* IrSr4Ge (No. 15): DFT (r2SCAN) average volume per atom 33.6 Å³ per atom
* Rh6WV (No. 187): DFT (r2SCAN) average volume per atom 13.7 Å³ per atom
* Ir2CoSc3 (No. 164): DFT (r2SCAN) average volume per atom 16.3 Å³ per atom
* IrZr2Si2 (No. 12): DFT (r2SCAN) average volume per atom 16.9 Å³ per atom
* Ag2CuCl6 (P21/c): r²SCAN+U+rVV10 average volume per atom 22.5 Å³ per atom
* Sr2ZnNi2P4O16 (No. 1): r²SCAN+U average volume per atom 12.1 Å³ per atom
* FeRu6P4 (P-6m2): DFT (r2SCAN) average volume per atom 13.4 Å³ per atom
* cubic germanium(II) sulfide (No. 225): DFT (r2SCAN) average volume per atom 19.6 Å³ per atom [measured: GeS (Pnma): volume 20.48 Å³/atom (diffraction)]
* Ga8Fe2Sm (No. 55): DFT (r2SCAN) average volume per atom 16.2 Å³ per atom
* AuCu3Ba2As4 (No. 115): DFT (r2SCAN) average volume per atom 20.7 Å³ per atom
* Ru2MoV (No. 123): DFT (r2SCAN) average volume per atom 14.0 Å³ per atom
* Re3S4Cl (No. 14): DFT (r2SCAN) average volume per atom 23.4 Å³ per atom
* Ag2Pb3Se4 (C2/m): r²SCAN+rVV10 average volume per atom 25.5 Å³ per atom
* Al6WZr (No. 123): DFT (r2SCAN) average volume per atom 16.0 Å³ per atom
* Al4Ga2CuLa (No. 123): DFT (r2SCAN) average volume per atom 18.5 Å³ per atom
* PdVNb6 (No. 139): DFT (r2SCAN) average volume per atom 17.1 Å³ per atom
* Ru4LaP3 (No. 123): DFT (r2SCAN) average volume per atom 16.2 Å³ per atom
* BiNb3(PO4)6 (R3): DFT (r2SCAN) average volume per atom 14.6 Å³ per atom
* PdIrBr6 (C2/m): r²SCAN+rVV10 average volume per atom 26.7 Å³ per atom
* Zn2Au2Ba3Sb4 (No. 164): r²SCAN+rVV10 average volume per atom 29.9 Å³ per atom
* Ca3KSbO6 (No. 167): DFT (r2SCAN) average volume per atom 13.7 Å³ per atom
* C10H14ClMnN5O5 (No. 2): r²SCAN+rVV10 average volume per atom 9.5 Å³ per atom
* GaAgPu (No. 187): DFT (r2SCAN) average volume per atom 20.6 Å³ per atom
* PuSrNaCl6 (No. 163): r²SCAN+U average volume per atom 30.0 Å³ per atom